Computed values

In the lab, Cs2NaInCl6 (Fm-3m) shows an optical gap of 4.9 eV (powder, UV-vis absorption). HSE06@PBE gives Cs2NaInCl6 [Fm-3m] a calculated band gap of 4.47 eV.
GGA-PBE gives the (11-20) surface of ZrTiN2 [P-6m2] (9.1 Å film) a calculated band gap of 0.00 eV.
When GaTe0.5Se0.5 (alloy, monoclinic, C2/m) is measured, the band gap is 1.8 eV (nanostructure, photoluminescence). r2SCAN+D3(BJ) predicts that a sheet of Ga2TeSe [R3m] (2 layers) has a calculated band gap of 1.30 eV.
In the lab, bulk BaAg2SnS4 (orthorhombic, I222) shows a band gap of 1.88 eV (single crystal). HSEsol gives the (010) surface of BaAg2SnS4 [I222] (10.7 Å film) a calculated band gap of 2.20 eV.
revPBE predicts that a (11$\bar{2}$0)-oriented Ga$_3$Al$_2$P$_5$ surface [R3m] (film thickness 3.9 Å) has a calculated band gap of 2.12 eV.
In experiments on bulk CdTeMoO6 (tetragonal, P-421m), the band gap is 3.59 eV. HSE06@PBE predicts that a nanosheet of CdTeMoO$_6$ [P$\bar{4}$2$_1$m] (1L nanosheet) has a calculated band gap of 4.63 eV.
GGA-PBEsol gives a (100)-oriented CoPdSi$_2$ surface [P2$_1$] (film thickness 4.6 Å) a calculated band gap of 0.00 eV.
In the lab, bulk Nb2SC (P63/mmc) shows a band gap of 0 eV (a metal, no gap). BLYP gives a (010)-oriented Nb$_2$SC surface [Imm2] (film thickness 6.4 Å) a calculated band gap of 0.00 eV.